crystal	space group	system	theory	remark	result	expt.
In<sub>6</sub>Co	P4/mmm	substitutional zinc impurity at the indium site (ZnIn) (site 1 of 3), substitution level 1/24	HSE06	doubtful: it includes the strain energy of another functional's geometry	ΔE<sub>sub</sub> 0.15 eV	-
VS	P-6m2	(11-20)-oriented surface, 9.3 Å thick film	PBEsol	-	workfunction 3.98 eV	-
Ca2RhZn3	-	(10-10) film, about 9 Å thick (on the ordered crystal's own axes), with Ba for the outermost Ca	r2SCAN	-	workfunction 1.92 eV	-
CaIrO3-type MgGeO<sub>3</sub>	-	-	evGW0@r2SCAN	-	calculated largest gap near E<sub>F</sub> 5.665 eV; calculated electronic gap between occupied and empty levels 5.665 eV	MgGeO3 (Pbca): optical gap = 5.68 eV (polycrystal, 295 K, diffuse reflectance)
Y3Fe4Ga4	I-43m	(001) surface, 3.6 Å film	r2SCAN	-	total magnetic moment per atom 0.78 Bohr magnetons per atom	-
VHf<sub>2</sub>S<sub>4</sub>Te<sub>2</sub>	-	substitutional phosphorus impurity at the sulfur site (P<sub>S</sub>) (next to 1 Hf and 2 V) in a sheet, substitution level 1/12	HISS	doubtful: this k-mesh is coarse for a metal	workfunction 6.36 eV	-
NiCo<sub>2</sub>AgF<sub>8</sub>	-	(010)-cut slab, approximately 10 Å thick, indexed in the ordered unit cell, with Br on the outermost F sites	HSE06	-	calculated band-gap energy 0.00 eV	-
Sc<sub>2</sub>AsTe	P6<sub>3</sub>/mmc	(11-20)-oriented surface, 7.8 Å thick film	HSE12	-	workfunction 3.70 eV	-